PdTi intermetallic in Pm-3m, at p = 16 GPa by MS2 → volume 14 Å³/atom; vs measured: PdTi (Pm-3m) at ambient pressure: volume = 16.08 Å³/atom (diffraction)
NiCuIn in Imma, at 4.5 GPa by PBEsol → lattice constant a 4.737 Å, lattice constant b 4.977 Å, lattice constant c 6.875 Å, density 9.715 g/cm³, mean distance to the nearest neighbour 2.537 Å, mean distance from the In site to its 16 nearest neighbours 2.880 Å
CaLaIrAu intermetallic in Amm2 by PET-OMat-S (machine-learned potential) → bulk modulus 68 GPa
CH2ClI in Pna21, at 2 GPa by r2SCAN+D4 → calculated smallest direct gap 3.365 eV
Ge3Si6C in R3m, +2% (0001) biaxial strain, out-of-plane dimension fixed by HLE17 → density of states within about 0.2 eV of the Fermi level 0.042 states/eV per atom
RhCd3Cu4 in I4/mmm by HISS → bulk modulus 101 GPa
Ti6CoAu intermetallic in I4/mmm by r2SCAN → volume 16 Å³/atom
MgCu2SiS4 in Pmn21, +1% biaxial strain in the (001) plane by mBJ → calculated smallest direct gap 2.392 eV; vs measured: unstrained MgCu2SiS4 (orthorhombic, Pmn21): band gap = 3.2 eV
scandium indium aluminum nitride (ScInAlN3) in P3m1, ε_[0001] = +1.2%, uniaxial by SevenNet-l3i5 (machine-learned potential) → volume 14 Å³/atom
gallium aluminum nitride (Ga5Al3N8) in Amm2 by PET-OMAD-S (machine-learned potential) → formation energy -0.9 eV/atom
C12H4N2Se2 in P-1 by SCAN0 → calculated band gap 1.8 eV
BeCN2 in I-42d, +0.75% biaxial strain in the (001) plane by HSE06 → lattice constant a 7.816 Å, lattice constant c 5.010 Å, density 2.128 g/cm³, mean distance to the nearest neighbour 1.345 Å, shortest distance from C to its first shell of neighbours 1.218 Å, longest distance from C to its first shell of neighbours 1.218 Å
zirconium nickel silicide (ZrNi2Si) in P63/mmc by SCAN (remark: doubtful: the differences between the cells may be largely numerical noise or rounding) → density of states within about 0.2 eV of the Fermi level 0.673 states/eV per atom
Zn4HgS2Te3 in R3m, under biaxial strain of +0.5% in the (0001) plane by PBEsol → energy relative to the unstrained cell 0.298 meV/atom, mean in-plane stress, positive in tension 0.474 GPa
Fe13Ga3 intermetallic in Amm2, at p = 2.5 GPa by r2SCAN → lattice constant a 8.142 Å, lattice constant b 5.671 Å, lattice constant c 8.246 Å, density 8.156 g/cm³, mean distance to the nearest neighbour 2.460 Å, shortest distance from Fe to its first shell of neighbours 2.449 Å
MnCo2Pb intermetallic in Fm-3m by r2SCAN → volume 14 Å³/atom
ZnGaSnBi3 intermetallic in Imm2, sheared by +6.75% between the [001] and [100] axes by N12 → density of states within about 0.2 eV of the Fermi level 0.169 states/eV per atom
Mn2CoAl3 intermetallic in P4/mmm by LDA (remark: doubtful: it relaxed to a cell whose proportions differ from the given one's by over 8%) → net magnetic moment 0.6 μB/atom
niobium molybdenum germanide (Nb2MoGe2) in P4/mbm by r2SCAN+D3(BJ)-ATM → density of states within about 0.2 eV of the Fermi level 0.577 states/eV per atom
Ag2BeGeS4 in I-42m, with the lattice vectors of BeAg2SnS4 by HSE06 → calculated band gap 1.7 eV
iridium mercury telluride (IrHgTe4) in P2/m by PBEsol → elastic Debye temperature 173.4 K
magnesium titanium oxide (MgTiO3) in I4/m by vdW-DF-C09 (remark: doubtful: it includes the strain energy of another functional's geometry) → formation energy -3.1 eV/atom; vs measured: MgTiO3 (geikielite, rhombohedral, R-3): formation enthalpy = -1573 kJ/mol (298 K)
scandium platinum antimonide (ScPt5Sb) in P4/mmm, at p = 3 GPa by optB88-vdW → density of states within about 0.2 eV of the Fermi level 0.169 states/eV per atom
lanthanum platinum selenide (La4PtSe3) in Cmmm by PBEsol → volume 27 Å³/atom
NiCu4Ag2In2 in C2/m by HSE06 → volume 15 Å³/atom
Fe4Co3Ni intermetallic in I4/mmm by PBEsol+DMFT → largest lasting moment of a d shell in the paramagnet 2.307 μB, largest instantaneous moment of a d shell 2.609 μB
RuMo3CN in Imm2, +1% axial strain along [100] at fixed cross-section by PBEsol → energy relative to the unstrained cell 2.133 meV/atom, uniaxial stress, positive in tension 5.961 GPa
infinite-layer CuSrO2 by LAK → density of states within about 0.2 eV of the Fermi level 0.183 states/eV per atom, mean Fermi velocity 6.664 10⁵ m/s
Ta3Rh in Cmcm by PET-OMat-S (machine-learned potential) → shear modulus (Hill average) 32.35 GPa, Young's modulus (Hill average) 92.12 GPa, Poisson's ratio (Hill average) 0.424, longitudinal speed of sound in a polycrystal 3.949 km/s, transverse speed of sound in a polycrystal 1.437 km/s, elastic Debye temperature 188.6 K
MgPb2 in Pnma by HSE06 → formation energy 0.0 eV/atom
vanadium carbide (V3C2) in Cmcm by PBEsol → volume 10 Å³/atom
C6H9N3S2 in P21, at p = 0.5 GPa by r2SCAN+D3(BJ) → hole mass (harmonic mean over directions) 3.956 m_e